Compound, Space group, Case, measured, Functional, Remark, Volume [Å³/atom]
plutonium trifluoride (PuF3), P63/mmc, -, -, PBEsol, -, 12.8
InPS2, R-3m, -, -, MACE-MPA-0 (machine-learned potential), -, 23.3
Lu2NO, Imma, -, -, PBEsol, -, 12.7
Ag4Au5Sb, P3m1, at 4 GPa, -, PET-OMat-S (machine-learned potential), -, 20.2
CeAg2N2, P-3m1, ε_biax = +2.4% in the (0001) plane, -, r²SCAN, -, 15.3
Ag3Cu3Al, R3m, -, -, EAM (force field), -, 15.1
Ir3La4Ge, Pmm2, at 6 GPa, -, MACE-MPA-0 (machine-learned potential), -, 23.2
tungsten phosphide (WP), I41md, -, WP (Pnma): volume = 14.39 Å³/atom (diffraction), PBEsol, -, 14.3
ZnMg5, Amm2, -, -, r²SCAN+SOC, -, 20.8
ScLiTe2, Imm2, -, -, PET-MAD-S 1.6 (machine-learned potential), -, 26.0
Cs2TlAlCl6, Fm-3m, -, -, PBEsol, -, 30.2
LiCa, Pm-3m, -, -, HSE12s+SOC, -, 32.8
Fr2AsOF5, I4mm, uniaxial strain ε = -1.6% along [110], -, r²SCAN, -, 21.7
tetragonal pentaerythritol (C5H12O4), -, at 2 GPa, "C5H12O4 (I-4) at ambient pressure: volume = 7.49 Å³/atom (15 K, diffraction)", SevenNet-l3i5+D3(BJ) (machine-learned potential), -, 6.7
AgSr2O2I, R-3m, -, -, SOGGA, -, 24.0
ZnRb2GeSe4, I-42m, -, -, PET-OMAD-S (machine-learned potential), -, 27.2
CoPu2, P-62m, ε_biax = +3.6% in the (0001) plane, -, r²SCAN, doubtful: it relaxed to a cell whose proportions differ from the given one's by over 8%, 22.3
Cu2Co, P-3m1, -, -, LAK, -, 12.0
BiBa2PO2Te3, Cm, -, -, PBEsol, -, 27.4
FeZrSi, P4/nmm, -, -, HSE06, -, 15.2
InRh2Pu2, P4/mbm, -, -, PBEsol, -, 20.2
BiSbTe, Pnma, -, -, r²SCAN, -, 34.7
C28H16N2, C2/c, at 1.5 GPa, "C28H16N2 (C2/c) at ambient pressure: volume = 10.38 Å³/atom (190 K, diffraction)", r²SCAN+D3(BJ), -, 9.1
magnesium metasilicate post-perovskite, -, -, MgSiO3 (Pbca): volume = 10.39 Å³/atom (diffraction), rigid-ion Morse (force field), -, 8.7
cubic antiperovskite Ca3GeO, Pm-3m, at 1 GPa, Ca3GeO (Pm-3m) at ambient pressure: volume = 21.14 Å³/atom (diffraction), WC, -, 20.1
ZnNiPt2, I4/mmm, FM ordering, -, PBEsol, -, 13.4
LiNbWO6, P-421m, -, volume = 11.29 Å³/atom (diffraction), r²SCAN, -, 11.3
Sn5Se4Te, I4/mmm, -, -, r²SCAN, -, 28.3
La2Pt8NiPd, P-6m2, -, -, PBEsol, -, 17.8
zinc silicate (Zn2SiO4), I-42d, at 7.5 GPa, Zn2SiO4 (R-3) at ambient pressure: volume = 12.46 Å³/atom (diffraction), PBEsol, -, 10.8
C18H10Cl2O2Te2, P-1, -, -, r²SCAN+rVV10, -, 11.9
ordered ScAs0.5Sb0.5, R-3m, -, -, GAM, -, 23.2